## orthorhombic oxygen (Cmcm)
DD-r²SCANH results
theoretical minimum vertical band gap: 2.365 eV

## monoclinic Au1 Cu1 Pd4 Sn4 (C2/m)
r²SCAN+SOC results
electronic density of states near the Fermi level (within about 0.4 eV): 0.292 states/eV per atom

## monoclinic Cr1 Cu1 Te4 (P2/m), under biaxial strain of +3% in the (100) plane
r²SCAN results
cell volume per atom: 28.2 Å³/atom

## monoclinic Al1 Au1 S2 (C2/c), under biaxial strain of -0.75% in the (001) plane
DD-r²SCANH results
theoretical minimum vertical band gap: 2.316 eV

## monoclinic Cu1 La1 Se2 (C2/m)
PBEsol results
cell volume per atom: 24.9 Å³/atom
experiment: Cu1 La1 Se2 (P21/c): volume = 23.06 Å³/atom (diffraction)

## rhombohedral Cd1 Mg1 S1 Se1 (R3m), under biaxial strain of +1.5% in the (0001) plane
MS-PBEl results
cell volume per atom: 26.8 Å³/atom

## cubic ordered Hf0.5Ti0.5Al2 (F-43m)
MS-B86bl results
cell volume per atom: 16.7 Å³/atom

## Ba2Au4ZnGaIn2 (C222), +1% biaxial strain in the (001) plane
r²SCAN results
lattice parameter a: 6.496 Å
b-axis lattice constant: 11.94 Å
lattice parameter c: 6.394 Å
density ρ: 9.559 g/cm^3
average nearest-neighbor distance: 2.898 Å
shortest Ga–neighbor distance in the first coordination shell: 2.737 Å